Simulation summary

## orthorhombic MgSnO3 (space group Pnma, no. 62)
HSE06 results
formation energy per atom: -2.1 eV/atom

## NiPdAl3 (space group P3m1)
r2SCAN results
formation energy per atom: -0.7 eV/atom

## rhombohedral NdAlO3
HSE06 results
formation energy per atom: -3.4 eV/atom
experimental value: formation enthalpy -1794.1 kJ/mol (perovskite, 298 K)

## rhombohedral Al2CCl2 (space group R-3m, no. 166)
r²SCAN+rVV10 results
formation energy per atom: -0.9 eV/atom

## rhombohedral Y2Zn16Al (space group R3m, no. 160)
r2SCAN results
formation energy per atom: -0.3 eV/atom

## triclinic Ca2Pd5O12 (space group P-1, no. 2)
r2SCAN results
formation energy per atom: -1.1 eV/atom

## trigonal In19P15Te6 (space group P31m, no. 157)
r²SCAN+rVV10 results
formation energy per atom: -0.3 eV/atom

## orthorhombic W4Re4Si16H (space group Pmm2, no. 25), non-spin-polarized
r2SCAN results
formation energy per atom: -0.2 eV/atom

## monoclinic PbSnS2 (space group Cm, no. 8)
vdW-DF3-opt2 results
formation energy per atom: -0.6 eV/atom

## monoclinic YCuO2 (space group P21/m, no. 11)
r²SCAN+U results
formation energy per atom: -2.6 eV/atom

## ThRu3 (space group R-3m)
r2SCAN results
formation energy per atom: -0.2 eV/atom

## hexagonal ZrMo2C3 (space group P63/mmc, no. 194)
LDA results
formation energy per atom: -0.4 eV/atom

## BaSc8SnSb4Te5 (space group P2/m)
r2SCAN results
formation energy per atom: -1.3 eV/atom

## trigonal Zr2Ag2Al (space group P-3m1, no. 164)
r2SCAN results
formation energy per atom: 0.0 eV/atom

## ahrensite (Fe2SiO4)
r²SCAN+U results
formation energy per atom: -2.2 eV/atom
experimental value: formation enthalpy -1472 kJ/mol (298.15 K)

## rhombohedral TiTaN2 (space group R-3m, no. 166)
r2SCAN results
formation energy per atom: -1.5 eV/atom

## Hg4Ti6Ta4O25 (space group C2)
r²SCAN+U results
formation energy per atom: -2.7 eV/atom

## monoclinic ordered IrSn2Ge0.5Si0.5 (space group P21, no. 4)
r2SCAN results
formation energy per atom: -0.2 eV/atom

## Rb2MgH4 (space group Pnma)
r2SCAN results
formation energy per atom: -0.3 eV/atom

## cubic CuTcO4 (space group Fd-3m, no. 227)
r²SCAN+U results
formation energy per atom: -1.3 eV/atom

## zinc-blende CdS (space group F-43m, no. 216)
r²SCAN+rVV10 results
formation energy per atom: -0.8 eV/atom
experimental value: formation enthalpy -148 kJ/mol, or -0.765 eV per atom (give or take 0.022, at 298 K, by oxide melt solution calorimetry)

## trigonal ordered Ge0.5Si0.5 (space group P-3m1, no. 164)
r2SCAN results
formation energy per atom: 0.0 eV/atom

## BaLaPdAu (space group Pmmn)
r²SCAN+rVV10 results
formation energy per atom: -0.8 eV/atom

## CrSiO3 (space group Pnma)
r²SCAN+U results
formation energy per atom: -2.6 eV/atom